We ran r2SCAN meta-GGA on ordered Sn$_{0.5}$Ge$_{0.5}$O$_{2}$ [I-4m2] ((001) plane strained biaxially by +2%) (remark: doubtful: two programs disagree under PBEsol) and found that its lattice thermal conductivity across the c axis at 300 K is 8.742 W/(m K).
We ran GGA-PBEsol on ordered Si$_{0.125}$Ge$_{0.875}$ [R3] (remark: doubtful; metallic, and in good metals electrons carry most of the heat; the lattice part leaves out scattering by electrons, so may be too high) and found that its lattice thermal conductivity across the c axis at 300 K is 4.261 W/(m K).
We ran r2SCAN meta-GGA on ordered ZnSe$_{0.5}$S$_{0.5}$ [P-4m2] (1/1 superlattice) and found that its lattice thermal conductivity across the c axis at 300 K is 19.68 W/(m K) and its mean lattice thermal conductivity at 300 K with a single isotope of each element is 19.80 W/(m K).
We ran GGA-PBEsol on TiSi$_{3}$C$_{4}$ [P-4m2] (remark: doubtful: two programs disagree under PBEsol) and found that its lattice thermal conductivity across the c axis at 300 K is 147.4 W/(m K) and its mean lattice thermal conductivity at 300 K with a single isotope of each element is 130.1 W/(m K).
We ran rVV10 on 1T-stannic selenide and found that its lattice thermal conductivity across the c axis at 300 K is 5.245 W/(m K). As measured, it has a thermal conductivity of 6.9 W/(m K) (single crystal, in the basal plane, 300 K, laser flash).
We ran r2SCAN meta-GGA on AgHg$_{2}$InS$_{4}$ [I-42m] (remark: doubtful) and found that its lattice thermal conductivity across the c axis at 300 K is 0.584 W/(m K).
When CaPbTe$_{2}$ [R-3m] is calculated with GGA-PBEsol (remark: doubtful), the lattice thermal conductivity across the c axis at 300 K is 2.361 W/(m K).
We ran GGA-PBEsol on ordered Cd$_{0.5}$Hg$_{0.5}$Se [P3m1] (3/3 superlattice) and found that its lattice thermal conductivity across the c axis at 300 K is 1.466 W/(m K).
We ran GGA-PBEsol on KLiMgTe$_{2}$ [I-4m2] (remark: doubtful) and found that its lattice thermal conductivity across the c axis at 300 K is 1.051 W/(m K).
When Ag2GaBSe4 [I-4] is calculated with r2SCAN meta-GGA (remark: doubtful), the lattice thermal conductivity across the c axis at 300 K is 0.861 W/(m K).
When ordered MgS$_{0.5}$Se$_{0.5}$ [R-3m] is calculated with GGA-PBEsol (remark: doubtful: two programs disagree under PBEsol), the lattice thermal conductivity across the c axis at 300 K is 5.402 W/(m K).
We ran GGA-PBEsol on LuAlWO$_{6}$ [P312] (remark: doubtful: two programs disagree under PBEsol) and found that its lattice thermal conductivity across the c axis at 300 K is 6.689 W/(m K).